Computed values

| formula | space group | system | theory | remark | result | measured |
|---|---|---|---|---|---|---|
| LaVO3 | - | (100) film, about 8 Å thick, with S for the outermost O | PBEsol | - | largest local magnetic moment (spin contribution) 1.500 μB | - |
| InGa2N2As | Imm2 | neutral As vacancy, 30-atom cell, from the pure elements | HSE06 | doubtful: it includes the strain energy of another functional's geometry | energy of formation -1.12 eV | - |
| corundum-type titanium sesquioxide | R$\bar{3}$c | - | r2SCAN | - | average volume per atom 10.3 Å^3/atom | volume 10.44 Å³/atom (diffraction) |
| Nb$_{3}$Ta$_{2}$HfN$_{6}$ | P$\bar{6}$m2 | substitutional Zr on the Ta site, 1 out of 8 | BLYP | doubtful: it includes the strain energy of another functional's geometry | substitution energy E$_{sub}$ -1.14 eV | - |